DFT results

compound; space group; case; functional; mean atomic volume [A^3/atom]; expt.
LiTl2InF6; Fm-3m, cubic; +2% uniaxial deformation along [001]; PBE; 15.8; -
CrSi2-type TaGe2; -; +3% uniaxial deformation along [0001]; optB88-vdW; 17.0; unstrained TaGe2 (P6222): volume 15.79 Å³/atom (diffraction)